Crystal, Space group, System, Method, Remark, Result, measured
HCl, I4mm, at 1 GPa, r2SCAN, -, calculated smallest direct gap 5.956 eV, -
MnFeC2O6, R-3, +1.5% biaxial strain in the (0001) plane, PBE, -, "largest on-site spin moment 4.220 μ_B; E(ε) − E(0) 2.899 meV/atom; average in-plane normal stress (+ tensile, − compressive) 3.179 GPa", -
rhombohedral ordered In0.4Ga0.6P, #160, -, HSE06, -, calculated band gap 1.7 eV, "In0.4Ga0.6P (alloy, F-43m): optical gap 1.85 eV (continuous film 3-3.5 nm thick on GaP(111), ion-implanted and annealed, light absorption edge extrapolation)"
hexagonal TiGeC2, #186, +1.6% biaxial strain in the (0001) plane, PBEsol, -, lowest ω_opt(Γ) (< 0 if imaginary) 84.48 cm^-1, -
monoclinic Pd3NiGe4, #6, -, RPBE, -, D(E) averaged from about 0.2 eV below to about 0.2 eV above E_F 0.320 states/eV per atom, -
rutile TiO2, -, -, rigid-ion Morse (force field), without LO-TO splitting, highest-frequency Γ mode without LO–TO splitting 882 cm^-1, "highest zone-centre phonon 826 cm⁻¹ (rutile, B2g, highest Raman-active mode)"
TiSnSe4, -, "sheet, +1.6% biaxial strain in its plane", PBEsol, -, E(ε) − E(0) 4.049 meV/atom; mean in-plane stress (σ_xx + σ_yy)/2 (negative in compression) 1.171 N/m, -
rhombohedral CuInTe2, #166, -, PET-OMat-S (machine-learned potential), -, formation enthalpy -0.1 eV per atom, CuInTe2 (I-42d): formation enthalpy -0.2775 eV/atom
rhombohedral InB2N3, #155, -, r2SCAN+D3(BJ), -, D(E) averaged from about 0.4 eV below to about 0.4 eV above E_F 0.260 states/eV per atom, -
hexagonal Tl3Mg, #194, -, r2SCAN, doubtful, D(E) averaged from about 0.2 eV below to about 0.2 eV above E_F 0.428 states/eV per atom, -
wurtzite SiC, -, "+1.5% biaxial strain in the (0001) plane, other dimensions held", PBE, -, "E(ε) − E(0) 8.217 meV/atom; average in-plane normal stress (+ tensile, − compressive) 8.331 GPa", -
hexagonal CdS, -, -, HSE06, -, calculated band gap 2.0 eV, band gap 2.5 eV